DFT results

[r²SCAN] MgGeTi₂O₆ [R3]: calculated band gap = 1.73 eV
[MACE-MPA-0 (machine-learned potential)] (0 0 1) W₂MoSi₆ surface [C222], 6.6 Å thick film: specific surface energy = 1.79 J m⁻²
[SCAN] selenium [P3₁21], Cuᵢ[0], 27-atom supercell, elemental reference states (remark: doubtful: it includes the strain energy of another functional's geometry): ΔE_f = 1.79 eV
[PET-MAD-S 1.6 (machine-learned potential)] (1 0 0) InGaN₂ surface [Pmn2₁], 5.0 Å thick film: specific surface energy = 1.57 J m⁻²
[PET-OMAD-S (machine-learned potential)] Pt₂GeSi [P2₁/m]: arithmetic mean of the Voigt and Reuss shear moduli = 56.92 GPa, modulus of elasticity (Hill average) = 153.7 GPa
[r²SCAN] In₂GaSb₃ [P3m1], Cd_In (site 2 of 2), sublattice concentration 1/8: unit-cell parameter a = 4.519 Å, c lattice constant = 11.18 Å, average bond length at the dopant site (4 nearest neighbors) = 2.779 Å, ΔV/V (per-atom volumes) = -0.857 %
[GGA-PBEsol] (1 0 0) LaAuAl₃ surface [I4mm], 8.7 Å thick film: specific surface energy = 1.39 J m⁻²
[GGA-PBEsol] YCuAsP [P4/nmm], Pb substituting for As, 25% Pb: unit-cell parameter a = 3.863 Å, c lattice constant = 9.572 Å, average bond length at the dopant site (8 nearest neighbors) = 2.925 Å, ΔV/V (per-atom volumes) = 3.845 %
[rSCAN] Y₂AsPO₈ [I4̄m2] (remark: doubtful: it includes the strain energy of another functional's geometry): YAsO₄–YPO₄ mixing energy (I41/amd endmembers as reference) = 5.748 meV/atom
[BLYP] half-Heusler ScNiSb [F-43m], (110) surface, 10.7 Å film: electron work function = 3.58 eV
[SevenNet-l3i5 (machine-learned potential)] Hf₄S₄Te₃Se [P1] (remark: doubtful: it includes the strain energy of another functional's geometry): E_form = -1.27 eV atom⁻¹
[LDA] Ba₄CdSnAs₄ [Cm] (remark: doubtful: it includes the strain energy of another functional's geometry): E_form = -0.89 eV atom⁻¹
[revPBE] (112̄0) layered LiMoO₂ surface [R3̄m], 8.3 Å thick film (remark: doubtful: it includes the strain energy of another functional's geometry): specific surface energy = 1.38 J m⁻²
[GGA-PBEsol] CuPt-ordered InAlP2 [R3m], (11-20) surface, 4.0 Å film: calculated minimum direct band gap = 2.093 eV [experiment: Al0.5In0.5P (alloy, F-43m): smallest direct gap 2.69 eV (film, 5 K)]
[GGA-PBE] PdFe [R3̄m]: calculated band gap = 0.00 eV
[GGA-PBEsol] (1 1 1) L12 LiAu₃ surface, 6.9 Å thick film: specific surface energy = 0.98 J m⁻²
[AM05] Ta₄NbC₅ [C2/m]: electronic density of states near the Fermi level (within about 0.4 eV) = 0.319 states/eV per atom
[GGA-PBE] Cd4SSeTe2 [P3m1], neutral Te vacancy (site 1 of 2), 32-atom cell: average outward movement of the atoms coordinating the defect site = -0.231 Å, maximum displacement of a host atom from its unrelaxed position = 0.821 Å
[PET-OMat-S (machine-learned potential)] VAu4 [I4/m]: E_form = -0.03 eV atom⁻¹
[PET-OMAD-S+D3(BJ) (machine-learned potential)] In₃Ga₂As₅ [Imm2]: θ_D from elastic constants = 252.9 K
[HSEsol] InTe [I4/mcm], (101) surface, 8.1 Å film: calculated minimum direct band gap = 0.961 eV [experiment: bulk InTe (tetragonal TlSe-type, I4/mcm): band gap 0.4 eV (77 K, scanning tunnelling spectroscopy)]
[GGA-PBE] lithium hexafluorobismuthate [R3̄], Mo_Bi, sublattice concentration 1/4: unit-cell parameter a = 5.396 Å, c lattice constant = 14.12 Å, average bond length at the dopant site (6 nearest neighbors) = 1.864 Å, ΔV/V (per-atom volumes) = 0.056 %
[GGA-PBEsol] CoNiGeSi [Pmc21], (010) surface, 17.3 Å film: specific surface energy = 2.40 J m⁻²
[r²SCAN] Ti2ZrCN2 [I4mm], neutral N-on-C antisite, 30-atom cell: average outward movement of the atoms coordinating the defect site = 0.013 Å, maximum displacement of a host atom from its unrelaxed position = 0.032 Å
[PBE0@PBE] (1 1 0) rock-salt rubidium bromide surface, 9.7 Å thick film: E_vac − E_CBM = 1.11 eV
[GGA-PBEsol] Ba₃TiMoO₈ [R3m]: unit-cell parameter a = 5.900 Å, c lattice constant = 21.33 Å, mass density = 5.296 g/cm3, average nearest-neighbour interatomic distance = 1.974 Å
[GGA-PBE] (112̄0) TiNiSi₄ surface [R3̄m], 9.1 Å thick film: electronic density of states near the Fermi level (within about 0.2 eV) = 0.423 states/eV per atom
[GGA-PBE] AlBAs2 [R3m], (11-20) surface, 9.3 Å film: average nearest-neighbour interatomic distance = 2.163 Å, distance between the top and bottom atomic planes of the slab = 8.358 Å, minimum interatomic distance = 2.058 Å
[GGA-PBE] ilmenite-type ZnSnO3 [R-3], (0001) surface, 19.1 Å film: specific surface energy = 0.34 J m⁻²
[GGA-PBEsol] Hf2ZrSnO8 [P1]: E_form = -3.15 eV atom⁻¹
[SCAN] (112̄0) MgZnSSe surface [P3m1], 6.1 Å thick film: IP = 6.30 eV
[LDA] GeSb₂Se₄ [R3m]: min. optical phonon freq. at Γ (imag. as negative) = 47.23 cm-1